Computed values

Compound, Symmetry, Method, Volume [Å³ per atom], measured
Ag1 Sc1 Se4 V1, Imma, r2SCAN+rVV10, 22.9, -
K4 Mn3 Ni1 P4, P-42m, r2SCAN, 22.1, -
Cu2 S4 Sn1 Zn1, I-4, PBE, 20.4, "volume 20.02 Å³/atom (293 K, diffraction)"
I4 Nb2 O3, P21/m, r2SCAN+rVV10, 25.6, -